Computed values

Compound, Symmetry, System, Theory, Remark, Result, lab value
CdZn2S3, I-4m2, "+2.25% biaxial strain in the (001) plane, other dimensions held", Stillinger-Weber (force field), -, "energy relative to the unstrained cell 11.74 meV/atom; mean in-plane stress, positive in tension 3.741 GPa", -
InGaPBi, P2221, -, PET-OMAD-S (machine-learned potential), -, lowest optical phonon at the zone centre (negative if imaginary) 32.11 cm⁻¹, -
Al4TiSnO10, Amm2, -, MACE-MPA-0 (machine-learned potential), -, lowest optical phonon at the zone centre (negative if imaginary) 130.3 cm⁻¹, -
wurtzite CdS, -, uniaxial strain ε = +1% along [112̄0], PET-OMAD-S (machine-learned potential), -, volume 25 Å³ per atom, unstrained CdS (P63mc): volume 25.12 Å³/atom (diffraction)
ZnCN₂, R3̄m, -, GGA-PBEsol, -, highest zone-centre vibration of the computed cell 2073 cm⁻¹, -
HfRhPdCu, Pmmm, -, LDA, -, density of states within about 0.2 eV of the Fermi level 0.199 states/eV per atom; mean Fermi velocity 3.678 10⁵ m/s, -
ZrSe, Cmcm, -, r2SCAN-L, -, volume 20 Å³ per atom, -
HfGeO₄, Pmmm, -, mBEEF, -, volume 11 Å³ per atom, HfGeO4 (I41/a): volume 10.34 Å³/atom (diffraction)
Ba₂GaTaO₆, Fm3̄m, -, GGA-PBEsol, -, formation energy -2.8 eV per atom, -
lonsdaleite-type Sn, -, under biaxial strain of -1.5% in the (0001) plane, r²SCAN, without LO-TO splitting, highest zone-center phonon 198 cm⁻¹, "Sn (β-Sn, I41/amd): highest zone-centre phonon 126.6 cm⁻¹ (Γ5 mode, zero-pressure value of fit to pressure data, Raman spectroscopy)"
CoNiAg₄, P4/mmm, -, HSE06, doubtful, volume 16 Å³ per atom, -
SrMg₂Zr₃N₆, C2/m, -, GGA-PBEsol, doubtful, mean electronic relative permittivity 9.563; long-wavelength refractive index (mean over directions) 3.092, -
Cu₂In₂SnSb, P4̄m2, -, rVV10, -, density of states within about 0.2 eV of the Fermi level 0.381 states/eV per atom, -
CdCu, P6̄m2, -, r²SCAN, -, density of states within about 0.2 eV of the Fermi level 0.304 states/eV per atom; mean Fermi velocity 12.10 10⁵ m/s, -
MgSnO₃, P2₁/m, uniaxial strain ε = -1.6% along [010], GGA-PBEsol, -, calculated smallest direct gap 2.437 eV, -
ordered Cd₀.₂₅Hg₀.₂₅Zn₀.₅Te, I4̄, -, HISS, -, calculated band gap 1.7 eV, -